Q: What does PBE+D3(BJ) give for VPtSSe3 in #156 (-4.5% equibiaxial strain in (0001))?
A: The lattice strain Δd/d0 of the (0001) planes is 7.279 %.

Task: estimate the DFT-PBE result for Mg3ZnO4 in #123.
Answer: volume 10 Å3/atom

Task: estimate the DFT-r2SCAN result for WMo in #65.
Answer: bulk modulus B 296 GPa

Q: What does DFT-PBE give for RbLiH2 in #123?
A: The bulk modulus B is 16 GPa.

Task: estimate the PET-OMat-S+D3(BJ) (machine-learned potential) result for CdCl2 in #166 (+1.5% equibiaxial strain in (0001)).
Answer: volume 26 Å3/atom
Measurements on unstrained CdCl2 (R-3m) find a volume of 24.94 Å³/atom (diffraction).

Task: estimate the DFT-PBEsol result for ZrTi4N5 in C2/m.
Answer: near-Fermi-level density of states (DOS, window half-width ≈ 0.2 eV) 0.404 states/eV per atom

Q: What does DFT-PBEsol give for CdMg2ZnTe4 in #111?
A: The calculated band gap is 1.5 eV.

Q: What does DFT-PBEsol give for CaCd2P2 in #164?
A: The bulk modulus B is 64 GPa.

Q: What does DFT-r2SCAN give for NbO2F in #38 (remark: doubtful: it includes the strain energy of another functional's geometry)?
A: The formation enthalpy is -2.8 eV atom⁻¹.

Q: What does DFT-PBEsol give for ε-Fe (remark: doubtful)?
A: The volume is 10 Å3/atom.
In experiments on Fe (Im-3m), the volume is 11.64 Å³/atom (10 K, diffraction).

Q: What does HSE06@PBE give for alpha-Hg3S2Cl2 (at p = 1 GPa)?
A: The calculated band gap is 3.0 eV.
Experimentally, Hg3S2Cl2 (I213) at ambient pressure has a band gap of 2.56 eV (indirect).

Q: What does DFT-r2SCAN give for Ga3AsSb2 in #156 (+3% equibiaxial strain in (0001))?
A: The cell parameter a is 4.361 Å, the c lattice constant is 10.23 Å, the calculated density is 5.198 g/cm³, the mean nearest-neighbor separation is 2.584 Å, the minimum first-shell distance around As is 2.462 Å and the maximum distance from As to its first-shell neighbors is 2.615 Å.